Calculated properties

When Al3InN4 [Pm-3m] (-3% uniaxial strain along [110]) is calculated with DFT-LDA, the electron effective mass is 0.36 electron masses.

When B2 RuAl [Pm-3m] (+1% uniaxial strain along [111]) is calculated with PET-OMAD-S (machine-learned potential), the energy relative to the unstrained cell is 1.257 meV/atom and the uniaxial stress, positive in tension is 2.981 GPa.

We ran DFT-LDA on CuGeO2 [P4/nmm] (remark: doubtful: it includes the strain energy of another functional's geometry) and found that its formation energy is -0.95 eV per atom.

When high quartz (SiO₂) is calculated with PBE+D3(BJ) (remark: doubtful: it includes the strain energy of another functional's geometry), the formation energy is -2.82 eV per atom. Measurements on SiO2 (cristobalite) find a formation enthalpy of -909.5 kJ/mol, or -3.142 eV/atom (298 K).

When Ba₂Si [Fm3̄m] is calculated with SevenNet-l3i5 (machine-learned potential), the lowest optical phonon at the zone centre (negative if imaginary) is 48.55 cm⁻¹.

When Sc₃In₂N₅ [R3̄m] is calculated with PET-OMat-S (machine-learned potential), the formation energy is -1.06 eV per atom.

When Mg₃S₂Se [I4̄m2] is calculated with DFT (PBEsol), the shear modulus (Hill average) is 17.09 GPa, the Young's modulus (Hill average) is 46.43 GPa, the elastic constant C11 is 84.21 GPa, the elastic constant C12 is 32.01 GPa and the elastic constant C13 is 48.67 GPa.

We ran PBE+D4 on Sb2Se2Te [R-3m] (+2% biaxial strain in the (0001) plane) (remark: without LO-TO splitting) and found that its highest zone-center phonon is 185 cm⁻¹.

We ran DFT (PBEsol) on CrTaO₄ [I4₁md] ((001)-plane biaxial strain: +1%) and found that its volume is 10.9 Å³ per atom.

We ran DFT (PBEsol) on TiPd₃ [Pm3̄m] (at the lattice parameters of TiRh₃) (remark: doubtful) and found that its density of states within about 0.2 eV of the Fermi level is 0.297 states/eV per atom.

When TiVO₄ [Cmmm] ([001] axis strained uniaxially by -3%) is calculated with DFT (PBE), the density of states within about 0.2 eV of the Fermi level is 0.434 states/eV per atom, the spin polarisation near the Fermi level is 96.25 %, the largest spin moment on one atom is 0.754 μB, the energy relative to the unstrained cell is 11.77 meV/atom and the uniaxial stress, positive in tension is -12.31 GPa.

We ran PBE+D3(BJ) on Mg₂Cl₃Br [P3m1] and found that its elastic constant C13 is 7.11 GPa, its elastic constant C33 is 23.08 GPa and its elastic constant C44 is 5.30 GPa.

We ran DFT (PBE) on ZnGeN₂ [R3m] (remark: without LO-TO splitting) and found that its highest zone-center phonon is 725 cm⁻¹. In the lab, ZnGeN2 (Pna21) shows a highest zone-centre phonon of 785.9 cm⁻¹ (single crystal, polarized micro-Raman).

We ran DFT (PBE) on TaInO₂ [P6̄m2] and found that its resistivity times mean free path, ρλ (in the basal plane) is 10.99 10⁻¹⁶ Ω m², its resistivity times mean free path, ρλ (along c) is 130.4 10⁻¹⁶ Ω m², its Poisson's ratio (Hill average) is 0.266, its longitudinal speed of sound in a polycrystal is 4.229 km/s, its transverse speed of sound in a polycrystal is 2.389 km/s and its elastic Debye temperature is 325.4 K.

We ran BLYP on Ta₂NbSi₆ [C222] ((001)-plane biaxial strain: -1%) and found that its calculated band gap is 0.00 eV.

When AgCoAl [R3m] is calculated with SevenNet-l3i5 (machine-learned potential), the elastic constant C44 is 39.85 GPa, the Poisson's ratio (Hill average) is 0.366, the longitudinal speed of sound in a polycrystal is 5.067 km/s, the transverse speed of sound in a polycrystal is 2.328 km/s and the elastic Debye temperature is 317.2 K.

We ran DFT (PBEsol) on wurtzite GaP [P63mc] (remark: without LO-TO splitting) and found that its highest zone-center phonon is 366 cm⁻¹. Measurements on GaP (zinc blende, F-43m) find a highest zone-centre phonon of 367 cm⁻¹ (Raman spectroscopy).

We ran DFT (PBE) on LiTl2InF6 [Fm-3m] (+2% uniaxial strain along [001], other dimensions held) and found that its lowest optical phonon at the zone centre (negative if imaginary) is 39.69 cm⁻¹, its mean electronic relative permittivity is 3.032, its long-wavelength refractive index (mean over directions) is 1.741 and its birefringence (extraordinary less ordinary index) is 0.000.

When phenacite-type Ge₃N₄ ((0001)-plane biaxial strain: -1.2%) is calculated with PET-OMat-S (machine-learned potential), the volume is 12.5 Å³ per atom.

We ran DFT (PBE) on InGa₂Al₃P₆ [P31m] and found that its formation energy is -0.51 eV per atom.

When Sc₂In₃BN₆ [Cm] is calculated with PET-OMat-S (machine-learned potential), the formation energy is -0.44 eV per atom.

We ran DFT (PBEsol) on γ′-Ni₃Al and found that its density of states within about 0.2 eV of the Fermi level is 0.904 states/eV per atom, its mean Fermi velocity is 2.379 10⁵ m/s, its spin polarisation near the Fermi level is -39.00 % and its largest spin moment on one atom is 0.239 μB. Measurements on Ni3Al (Pm-3m) find an ordered moment of 0.075 μB (cubic Cu3Au type (L1_2), for Ni, magnetisation).

When PtNiGe₂ [Pmn2₁] ((001)-plane biaxial strain: +0.5%) is calculated with r2SCAN+rVV10, the density of states within about 0.2 eV of the Fermi level is 0.309 states/eV per atom.

We ran GW (G₀W₀@LDA) on diamond cubic Si [Fd-3m] and found that its calculated smallest direct gap is 3.180 eV. Experiment gives it a smallest direct gap of 3.4 eV (300 K).